{"compound": "alpha-magnesium orthosilicate", "method": "revPBE+D3", "elastic stiffness coefficient c33 [GPa]": 316, "elastic stiffness coefficient c44 [GPa]": 79.8, "elastic stiffness coefficient c66 [GPa]": 68.1}
{"compound": "L12 trinickel aluminide", "method": "HSE06+D3", "net magnetic moment μ [μB/atom]": 0.3, "experiment": "saturation moment per atom 0.0575 μB (L12)"}
{"compound": "ferroelectric lithium tantalate", "space_group": "R3c", "method": "MS2", "unit cell dimension a [Å]": 5.124, "length of lattice vector c [Å]": 13.776, "experiment": "a = 5.143 Å (298 K)"}
{"compound": "Ti₂GaN MAX phase", "method": "r2SCAN+D4", "elastic stiffness coefficient c33 [GPa]": 310, "elastic stiffness coefficient c44 [GPa]": 134, "elastic stiffness coefficient c66 [GPa]": 125}
{"compound": "zircon-type scandium phosphate", "method": "r2SCAN, harmonic", "highest Γ phonon frequency (with NAC) [cm^-1]": 1203}
{"compound": "Cs₂Ag₂TiS₄", "space_group": "P4₂/mcm", "method": "DFT-PBE", "unit cell dimension a [Å]": 6.097, "length of lattice vector c [Å]": 13.982, "experiment": "a = 6.024, c = 13.566 Å (153 K, X-ray diffraction)"}
{"compound": "B2 RuAl", "space_group": "Pm-3m", "method": "r2SCAN+D3", "net magnetic moment μ [μB/atom]": 0.0}
{"compound": "rock-salt lanthanum nitride", "method": "RPBE", "longitudinal wave velocity v_l [km/s]": 5.52, "transverse sound velocity [km/s]": 3.12, "Debye temperature [K]": 386, "experiment": "Debye temperature 300 K (B1, calorimetric, computed per mole of metal atoms only, low-temperature specific heat)"}
{"compound": "wolframite InTaO4", "space_group": "P2/c", "method": "revTPSS", "bulk modulus [GPa]": 177, "experiment": "bulk modulus 179 GPa (powder, X-ray diffraction under pressure)"}
{"compound": "EuZn₂P₂", "space_group": "P3̄m1", "method": "DFT-PBEsol", "Eu spin magnetic moment m_s [μB]": 6.68}
{"compound": "Cs₂Sb", "space_group": "Pnma", "method": "optB88-vdW", "calculated electronic band gap [eV]": 0.3}
{"compound": "magnesite (MgCO3)", "space_group": "R-3c", "method": "RPBE", "elastic stiffness coefficient c33 [GPa]": 129, "elastic stiffness coefficient c44 [GPa]": 42.0, "elastic stiffness coefficient c66 [GPa]": 74.3, "experiment": "C33 156 GPa (ultrasonic), C44 54.8 GPa (magnesite), C66 93 GPa (Brillouin scattering)"}
{"compound": "rock-salt cerium monosulfide", "method": "rVV10", "remark": "in its own antiferromagnetic order", "net magnetic moment μ [μB/atom]": 0.0}
{"compound": "indium(I) bromide (InBr)", "space_group": "Cmcm", "method": "DFT-r2SCAN", "calculated electronic band gap [eV]": 1.3, "experiment": "band gap 2.13 eV (single crystal, 2 K, wavelength-modulated absorption)"}
{"compound": "Sr₂ZnSn₂OS₆", "space_group": "P4̄2₁m", "method": "DFT-PBEsol", "unit cell dimension a [Å]": 9.624, "length of lattice vector c [Å]": 6.274, "experiment": "a = 9.664, c = 6.33 Å (tetragonal)"}
{"compound": "Pb", "space_group": "Fm-3m", "method": "r2SCAN+D3", "shear modulus of a randomly oriented polycrystal [GPa]": 11.7, "effective isotropic Young modulus Y [GPa]": 32.4, "effective isotropic Poisson ratio": 0.386, "elastic stiffness coefficient c11 [GPa]": 54.7, "elastic stiffness coefficient c12 [GPa]": 43.5, "elastic stiffness coefficient c13 [GPa]": 43.5, "experiment": "shear modulus 5.4 GPa (approximate), Young's modulus 16 GPa (thin rod), Poisson's ratio 0.43 (approximate), C11 49.5 GPa (single crystal, 298 K, adiabatic), C12 39 GPa (fcc)"}
{"compound": "tetragonal barium molybdate", "method": "r2SCAN0", "remark": "without LO-TO splitting", "ω_max(Γ) [cm^-1]": 956, "experiment": "highest zone-centre phonon 892 cm⁻¹ (spontaneous Raman)"}
{"compound": "cubic calcium titanate", "space_group": "Pm3̄m", "method": "DFT-PBEsol", "calculated electronic band gap [eV]": 1.9, "experiment": "CaTiO3 (Pnma): band gap 3.5 eV (approximate value)"}
{"compound": "rhombohedral potassium iodate", "method": "revPBE+D3", "remark": "of the electrons alone, at long wavelengths", "refraction index": 1.93, "n_max − n_min": 0.148, "experiment": "KIO3 (triclinic, P1): refractive index 1.6959 (single crystal, at 589 nm, least principal value, 298 K)"}
{"compound": "chromium hexacarbonyl (CrC₆O₆)", "space_group": "Pnma", "method": "DFT-r2SCAN", "cohesive energy [eV atom⁻¹]": 5.86}
{"compound": "rock-salt LiCl", "space_group": "Fm-3m", "method": "PBE0", "cell volume per atom [Å3/atom]": 17, "experiment": "volume 17.00 Å³/atom (diffraction)"}
{"compound": "2-MnP4", "space_group": "P-1", "method": "RPBE", "ΔE_f [eV atom⁻¹]": -0.3}
{"compound": "rock-salt barium selenide", "system": "cell and ions relaxed in r2SCAN+rVV10", "method": "DFT-PBEsol", "remark": "on the structure from r²SCAN+rVV10, of the electrons alone, at long wavelengths", "refraction index": 2.33, "n_max − n_min": 0.000, "experiment": "refractive index 2.268 (B1, at 589 nm)"}
{"compound": "Ta2NiS5", "space_group": "Cmcm", "method": "DFT-r2SCAN", "ΔE_f [eV atom⁻¹]": -1.1}